Computed values

1. PtIr3 (#44): PBEsol V/N 14.4 Å³ per atom
2. Co2PtPd (Cmmm), -1% uniaxial strain along [001]: PBE V/N 13.3 Å³ per atom
3. Ni4Pd3Ge4Si (#107), under biaxial strain of +2% in the (001) plane: PET-OMat-S (machine-learned potential) V/N 14.4 Å³ per atom
4. ScGa2N3 (P3m1): PET-OMat-S (machine-learned potential) V/N 12.7 Å³ per atom
5. CuAg2Sn (Fm-3m): SevenNet-l3i5 (machine-learned potential) V/N 18.2 Å³ per atom
6. Pb3Si5 (#25), uniaxially strained by +0.5% along [100]: r2SCAN V/N 26.9 Å³ per atom
7. Ga2La (#191): PBE V/N 24.3 Å³ per atom; vs lab value: volume = 23.79 Å³/atom (diffraction)
8. ScAl5N6 (R3), +2% biaxial strain in the (11-20) plane: LDA V/N 11.0 Å³ per atom
9. RuRhCo2Al4 (Pmm2), +1.5% uniaxial strain along [001]: MACE-MPA-0 (machine-learned potential) V/N 12.7 Å³ per atom
10. Ti2PbBaO6 (#38): PBE V/N 13.2 Å³ per atom
11. Cd4S2TeSe (#38): r2SCAN V/N 28.6 Å³ per atom
12. WC-type VN (#187): LDA V/N 8.2 Å³ per atom; vs lab value: VN (Fm-3m): volume = 8.79 Å³/atom (diffraction)
13. tetrataenite (FeNi), under biaxial strain of -2.4% in the (001) plane: PBEsol V/N 10.6 Å³ per atom; vs lab value: unstrained FeNi (P4/mmm): volume = 11.49 Å³/atom (diffraction)
14. Nb3Sr2BaO9 (#123): MACE-MPA-0 (machine-learned potential) V/N 13.8 Å³ per atom
15. Cd3ZnS4 (Cm), -2.4% uniaxial strain along [100]: r2SCAN V/N 23.7 Å³ per atom
16. TaLi5O5 (#12), uniaxially strained by -0.75% along [100]: PET-MAD-S 1.6 (machine-learned potential) V/N 9.6 Å³ per atom
17. cubic SnK2Br6 (#225): r2SCAN V/N 33.4 Å³ per atom
18. AlIn4P5 (#160): LDA V/N 24.1 Å³ per atom
19. In3GaO6 (R3), -2.4% biaxial strain in the (0001) plane: PBEsol V/N 11.6 Å³ per atom
20. VMnGa5 (Cmmm): PBE V/N 15.3 Å³ per atom
21. Al5P2As3 (R3m): GFN1-xTB (tight binding) V/N 21.5 Å³ per atom
22. wurtzite ZnSe (#186), under biaxial strain of +2% in the (0001) plane: Stillinger-Weber (force field) V/N 23.3 Å³ per atom; vs lab value: unstrained ZnSe (P63mc): volume = 22.39 Å³/atom (diffraction)
23. Nb4TaCN4 (#38), at 12 GPa: rev-vdW-DF2 V/N 10.7 Å³ per atom
24. NbPbSr2O6 (#87): r2SCAN V/N 14.5 Å³ per atom